First-principles data

[HSE06+D3(BJ)] BiSb3STe5 [Pm]: theoretical minimum direct band gap = 0.523 eV
[revTPSS] ordered Ga₀.₈Al₀.₂P [#82]: theoretical minimum direct band gap = 2.165 eV
[N12] ordered RbMgAs₀.₅Sb₀.₅ [#99]: theoretical minimum direct band gap = 0.826 eV
[BEEF-vdW] ordered In₀.₇₅Ga₀.₂₅P [#6]: theoretical minimum direct band gap = 0.721 eV; vs experiment: In0.75Ga0.25P (P63mc): band gap 1.6 eV (nanostructure, 10 K, photoluminescence assigned to band-to-band emission)
[HSE06] K₂O [#136]: theoretical minimum direct band gap = 1.861 eV
[r2SCAN50] PbGe₈Si₃ [#156], at 4 GPa: theoretical minimum direct band gap = 1.769 eV
[WC] Au2ZnSiS4 [Pmn21]: theoretical minimum direct band gap = 1.494 eV
[HSE06] Na₂SrPbI₆ [#146]: theoretical minimum direct band gap = 4.246 eV